{"formula": "TiPdGe", "sg": "P4/nmm", "observed": "TiPdGe (P-62m): volume = 15.52 Å³/atom (293 K, diffraction)", "xc": "AM05", "volume [Å³ per atom]": 15.5}
{"formula": "Sn₂Zr₂CGe₃", "sg": "R3m", "xc": "SCAN", "computed band gap [eV]": 0.00}